| Crystal | Space group | Case | Theory | Remark | Result | experiment |
|---|---|---|---|---|---|---|
| In₃ZnHf₄ | I4/mmm | - | BEEF-vdW | - | density of states within about 0.2 eV of the Fermi level 0.728 states/eV per atom | - |
| Cr2MoVN4 | P-6m2 | -2.25% biaxial strain in the (0001) plane, other dimensions held | vdW-DF2 | - | density of states within about 0.2 eV of the Fermi level 0.536 states/eV per atom; energy relative to the unstrained cell 20.72 meV/atom; mean in-plane stress, positive in tension -16.31 GPa | - |
| AuAgPt₈ | P2/m | - | MGGAC | - | density of states within about 0.2 eV of the Fermi level 1.210 states/eV per atom | - |
| IrSc₂Mg | P4/mmm | +1% biaxial strain in the (110) plane | HSE06 | - | density of states within about 0.2 eV of the Fermi level 0.327 states/eV per atom; mean Fermi velocity 6.991 10⁵ m/s | - |
| L12 Pt₃Co | - | +1.5% uniaxial strain along [110], other dimensions held | PBEsol | doubtful | density of states within about 0.2 eV of the Fermi level 1.404 states/eV per atom; mean Fermi velocity 3.257 10⁵ m/s; spin polarisation near the Fermi level -40.86 %; energy relative to the unstrained cell 4.032 meV/atom | - |
| MnFeGe2 | P4/mmm | -0.75% biaxial strain in the (100) plane | LDA | - | density of states within about 0.2 eV of the Fermi level 0.942 states/eV per atom; mean Fermi velocity 2.717 10⁵ m/s; largest spin moment on one atom 0.000 μB | - |
| Ti₂SiGe | C2/m | -1% biaxial strain in the (100) plane | WC | - | density of states within about 0.2 eV of the Fermi level 0.557 states/eV per atom | - |
| AlAuPtY₃Mg₃ | P6̄ | - | PBEsol | doubtful | density of states within about 0.2 eV of the Fermi level 0.820 states/eV per atom | - |
| L21 AlCo₂Nb | - | at 8 GPa | r2SCAN | - | density of states within about 0.2 eV of the Fermi level 0.209 states/eV per atom; mean Fermi velocity 4.612 10⁵ m/s; spin polarisation near the Fermi level 99.96 %; largest spin moment on one atom 1.160 μB | AlCo2Nb (Fm-3m) at ambient pressure: ordered moment 0.67 μB (for Co) |
| SnAlSc₆ | P4/mmm | +4.5% shear strain between [001] and [100] | r²SCAN+SOC | - | density of states within about 0.2 eV of the Fermi level 1.683 states/eV per atom; energy relative to the unstrained cell 7.185 meV/atom; shear stress 2.281 GPa | - |
| Al₄CuIr₂ | R3̄m | +1% biaxial strain in the (0001) plane | optB88-vdW | - | density of states within about 0.2 eV of the Fermi level 0.249 states/eV per atom | - |
| Ba4Pt2AuZn | P-6m2 | +0.8% biaxial strain in the (11-20) plane | r2SCAN | - | density of states within about 0.2 eV of the Fermi level 0.684 states/eV per atom; energy relative to the unstrained cell 0.317 meV/atom; mean in-plane stress, positive in tension 0.188 GPa | - |
| Al₅Cu₂Ni₂Rh | P4mm | -1% biaxial strain in the (001) plane | AM05 | - | density of states within about 0.2 eV of the Fermi level 0.338 states/eV per atom | - |
| Pd₆BBi₂ | Fm3̄m | - | HSE12s | - | density of states within about 0.2 eV of the Fermi level 0.332 states/eV per atom | - |
| CdB₂Te₄ | I422 | - | MGGAC | - | density of states within about 0.2 eV of the Fermi level 0.065 states/eV per atom | - |
| Cu2FeSnS4 | I-42m | - | WC | not the ground state | density of states within about 0.2 eV of the Fermi level 0.392 states/eV per atom; spin polarisation near the Fermi level -47.85 %; largest spin moment on one atom 2.844 μB | - |
| Mn6FeInO2 | Fm-3m | -3.6% biaxial strain in the (001) plane | r2SCAN | - | density of states within about 0.2 eV of the Fermi level 0.467 states/eV per atom; spin polarisation near the Fermi level -42.07 %; largest spin moment on one atom 3.716 μB; energy relative to the unstrained cell 14.87 meV/atom; mean in-plane stress, positive in tension -5.348 GPa | - |
| CuRu₄ | I4/m | +5.4% shear strain between [100] and [001] | LDA (VWN) | - | density of states within about 0.2 eV of the Fermi level 1.218 states/eV per atom | - |
| Ta2Ti3 | C2/m | - | optB88-vdW | - | density of states within about 0.2 eV of the Fermi level 1.885 states/eV per atom | - |
| In₃Cs₃As₂ | R3̄m | on the lattice of Cs3In3P2 | SCAN+rVV10 | doubtful: the average over energy may be far from the value at the Fermi level itself, and can even change the other way | density of states within about 0.2 eV of the Fermi level 1.079 states/eV per atom | - |
| PtTi₅ | Cmmm | +2% uniaxial strain along [010] | v2-sregTM | - | density of states within about 0.2 eV of the Fermi level 1.190 states/eV per atom | - |
| 1T-TiTe₂ | P3̄m1 | -1% uniaxial strain along [11-20] | TASK | - | density of states within about 0.2 eV of the Fermi level 0.361 states/eV per atom; mean Fermi velocity 4.012 10⁵ m/s | - |
| NiPdCo | Imm2 | +1.6% biaxial strain in the (001) plane, other dimensions held | PBEsol | - | density of states within about 0.2 eV of the Fermi level 0.979 states/eV per atom; mean Fermi velocity 3.057 10⁵ m/s; spin polarisation near the Fermi level -70.02 %; largest spin moment on one atom 1.887 μB; magnetocrystalline anisotropy (positive for an easy axis) 0.012 meV/atom; magnetocrystalline anisotropy per volume (positive for an easy axis) 0.159 MJ/m³ | - |
| UAsTe | P4/nmm | +3% biaxial strain in the (001) plane | HSE06 | - | density of states within about 0.2 eV of the Fermi level 0.319 states/eV per atom; spin polarisation near the Fermi level 40.46 %; largest spin moment on one atom 2.064 μB; energy relative to the unstrained cell 23.93 meV/atom; mean in-plane stress, positive in tension 3.831 GPa | unstrained UAsTe (UGeTe type, I4/mmm): ordered moment 1.6 μB (for U) |
| Pb2CoSbO6 | Fm-3m | - | LDA | - | density of states within about 0.2 eV of the Fermi level 0.595 states/eV per atom; spin polarisation near the Fermi level -76.98 %; largest spin moment on one atom 2.718 μB | - |
| PSe₂ | R3̄m | - | rVV10 | - | density of states within about 0.2 eV of the Fermi level 0.488 states/eV per atom | - |
| Ni₂RuCdC | P4/mmm | +4.5% uniaxial strain along [100] | MN15-L | - | density of states within about 0.2 eV of the Fermi level 0.373 states/eV per atom | - |
| Zr₂LaCd₃ | P4/mmm | - | PBEsol | - | density of states within about 0.2 eV of the Fermi level 0.990 states/eV per atom | - |
| Ni₃PdGeSi₃ | R3 | - | vdW-DF-cx | - | density of states within about 0.2 eV of the Fermi level 0.368 states/eV per atom | - |
| CoCuGe | P6̄2m | - | MS-PBEl | - | density of states within about 0.2 eV of the Fermi level 0.341 states/eV per atom | - |
| Al₂PtNiCo₃Ti₃ | Cm | -2.4% uniaxial strain along [010] | PBEsol | - | density of states within about 0.2 eV of the Fermi level 0.745 states/eV per atom; spin polarisation near the Fermi level 7.14 %; largest spin moment on one atom 0.704 μB; energy relative to the unstrained cell 4.575 meV/atom; uniaxial stress, positive in tension -4.351 GPa | - |
| Ga₂NbHf₂ | P4/mbm | - | LDA | - | density of states within about 0.2 eV of the Fermi level 0.873 states/eV per atom | - |